Simulation summary

Experiment gives Li (Im-3m) a C44 of 8.8 GPa (A2, single crystal, 298 K, adiabatic) and a Poisson's ratio of 0.362 (bcc, 298 K, annealed). With PBEsol, we obtain for body-centered cubic Li a c44 of 10.70 GPa and a Hill-averaged Poisson ratio of 0.360. As measured, SiO2 (P3221) has a volume of 12.55 Å³/atom (diffraction). Calculations on beta-cristobalite SiO2 [I-42d] with non-SCC DFTB (tight binding) yield a V/N of 14.1 Å^3/atom.